- ZnAgGaSe₂S (P1): HSE06 calculated lowest direct band-gap energy E_dir 1.453 eV
- Sn₃Ge₄C₃ (Cm): LDA (remark: doubtful: the k-mesh, or the interpolation on it, may be too coarse) near-Fermi-level density of states (DOS, window half-width ≈ 0.4 eV) 0.213 states/eV per atom
- gamma-Si3N4 (Fd-3m), +2.4% uniaxial strain along [001]: r2SCAN (remark: without LO-TO splitting) highest phonon wavenumber at q = 0 (without LO–TO splitting) 966 cm-1; vs experimental value: unstrained Si3N4 (P63/m): highest zone-centre phonon 1047 cm⁻¹ (Raman)
- NaSrIrH₆ (P3m1): r2SCAN electron effective mass 0.96 m_e
- Cd₃Zn₂Se₂Te₃ (Imm2), under biaxial strain of -1% in the (010) plane: LDA ΔE vs. the undeformed cell 1.526 meV atom⁻¹, ⟨σ_∥⟩ (tension positive) -0.864 GPa
- BaAl2O4 (P6322), +0.75% uniaxial strain along [1-100]: r2SCAN (remark: without LO-TO splitting) highest phonon wavenumber at q = 0 (without LO–TO splitting) 972 cm-1
- Ga5AlPBi5 (P3m1): PET-OMat-S (machine-learned potential) volume per atom 32 Å^3/atom
- SrZn₂GaGe (I4mm): r2SCAN a-axis lattice constant 4.300 angstrom, unit cell dimension c 10.84 angstrom, density 5.979 g/cm³, mean nearest-neighbour (NN) spacing 2.700 angstrom
- TiMo7 (P4/mmm): PBEsol (remark: without LO-TO splitting) highest phonon wavenumber at q = 0 (without LO–TO splitting) 299 cm-1
- RuPSe (P21/c), +2.25% biaxial strain in the (001) plane: r2SCAN min. optical phonon freq. at Γ (imag. as negative) 134.5 cm-1
- Hf₂VTiN₄ (Pmm2), using the Hf₂ZrTiN₄ cell parameters: HSE06 near-Fermi-level density of states (DOS, window half-width ≈ 0.2 eV) 0.214 states/eV per atom, spin polarization near the Fermi level -31.97 %, maximum spin magnetic moment on a single atom 2.088 μ_B
- CGe₂Si₅ (I4̄2m), strained +0.75% in shear between [110] and [001]: GFN1-xTB (tight binding) (remark: without LO-TO splitting) highest phonon wavenumber at q = 0 (without LO–TO splitting) 517 cm-1